According to r²SCAN, InNaSe4Tl2 [I422] has a ΔH_f of -0.5 eV atom⁻¹. Measurements on MgSb2O6 (bystromite, P42/mnm) find a density of 5.7 g/cm³. According to r²SCAN, MgSb2O6 [P-31m] has a ρ_calc of 5.75 g cm⁻³, an energy above the lowest-energy combination of other phases of 72 meV per atom and a cohesive energy per atom of 4.53 eV atom⁻¹. At the r2SCAN+rVV10 level, BrCsRb [P3m1] shows a ρ_calc of 2.65 g cm⁻³, a cohesive energy per atom of 2.31 eV atom⁻¹ and a total density of states (TDOS) at E_F of 0.343 per eV per atom. At the r²SCAN level, a (1 1 1)-oriented NbOs2Zr surface [Fm-3m] shows a specific surface energy of 2.4 J/m^2. According to r2SCAN+rVV10, Bi2LaPd [P4/nmm] has a calculated electronic band gap of 0.0 eV. At the HSE06 level, CsGdTe3Zn [Cmcm] shows a net spin moment of 1.2 μ_B/atom. According to r2SCAN+rVV10, As3Sb2U3 [I4/mmm] (remark: the crystal is unstable) has an exothermicity of the reaction with ice of 2.29 eV per molecule. At the r2SCAN+rVV10 level, RbSe2Tl [I4/mcm] shows a negative of the reaction energy for O2 uptake of 3.14 eV per molecule and an O2 mass uptake (step 1) of 5.4 %. According to r²SCAN, LuCoC2 [Amm2] has a ρ_calc of 9.50 g cm⁻³, an energy above the lowest-energy combination of other phases of -51 meV per atom, a cohesive energy per atom of 6.44 eV atom⁻¹ and a total density of states (TDOS) at E_F of 0.38 per eV per atom. According to r2SCAN+U, F4IrLi [P21212] has a ρ_calc of 6.84 g cm⁻³ and an energy above the lowest-energy combination of other phases of 41 meV per atom. According to r²SCAN, LuS2 [P21/c] has a ρ_calc of 6.93 g cm⁻³, an energy above the lowest-energy combination of other phases of 80 meV per atom and a cohesive energy per atom of 5.27 eV atom⁻¹. According to r²SCAN, B4MgV [Immm] (spin-restricted) has a ΔH_f of -0.4 eV atom⁻¹. According to HSE06, SrBr2 [Pbcn] has a calculated electronic band gap of 5.8 eV. According to r²SCAN, As2EuPt2 [P4/nmm] has a largest atom-resolved magnetic moment of 6.78 μ_B, a μ_0M_s of 0.00 T, an abs((N_↑ − N_↓)/(N_↑ + N_↓)) at E_F of 0.0 % and an energy by which FM order is favored over the best competing order of -11 meV per magnetic atom. Measurements on O3SbTl (P6322) find a volume of 17.40 Å³/atom (diffraction). At the rev-vdW-DF2 level, O3SbTl [R-3] shows a V/N of 18 A^3/atom. According to r2SCAN+U, Ac2CoNiO6 [R-3] has a ρ_calc of 9.26 g cm⁻³ and an energy above the lowest-energy combination of other phases of -11 meV per atom. Measurements on CoV2O6 (C2/m) find an ordered moment of 4.77 μB (for Co, including a large orbital part, at 4 K, by neutron diffraction, on a powder). Measurements on CoV2O6 (P-1) find a saturation moment per atom of 0.3556 μB (single crystal, in a saturating field, magnetisation). According to r2SCAN+U, cobalt metavanadate [C2/c] has a largest atom-resolved magnetic moment of 2.59 μ_B, a μ_0M_s of 0.00 T and an energy by which FM order is favored over the best competing order of -2.5 meV per magnetic atom. According to the learned potential PET-MAD, at its own relaxed structure and not DFT's, Zn4SiB2S9 [P2] has a mean atomic volume of the MLFF-optimized structure of 20.91 A^3/atom, a formation energy ΔE_f with structures relaxed and evaluated by a machine-learned interatomic potential of -0.733 eV atom⁻¹ and an energy relative to competing phases from a machine-learning potential at its own optimized geometries of 64 meV per atom. At the PBE0 level, rubidium hexafluoroscandate [Fm-3m] shows a calculated electronic band gap of 8.9 eV. Measurements on FeVO4 (P-1) find a formation enthalpy of -277.72 kcal/mol, or -2.0072 eV/atom (298 K). At the PBE level, iron vanadate-II shows a ΔH_f of -1.9 eV atom⁻¹. As measured, Al4Ba (I4/mmm) has a density of 3.54 g/cm³ (X-ray density). At the r²SCAN level, Al4Ba [I4/mmm] shows a ρ_calc of 3.45 g cm⁻³, an energy above the lowest-energy combination of other phases of -107 meV per atom, a cohesive energy per atom of 3.56 eV atom⁻¹ and a total density of states (TDOS) at E_F of 0.23 per eV per atom. According to r2SCAN+rVV10, BrFGd [R3m] (remark: the magnetic order is undecided) has a largest atom-resolved magnetic moment of 7.11 μ_B, a μ_0M_s of 0.00 T and an energy by which FM order is favored over the best competing order of 0.0 meV per magnetic atom. At the r²SCAN level, CaAc2P2 [P4/nmm] shows a ρ_calc of 5.39 g cm⁻³ and a cohesive energy per atom of 4.57 eV atom⁻¹. At the r²SCAN level, Bi2EuLi2Sr [P-3m1] shows a G-modulus of 27.7 GPa and a Young modulus of 65 GPa.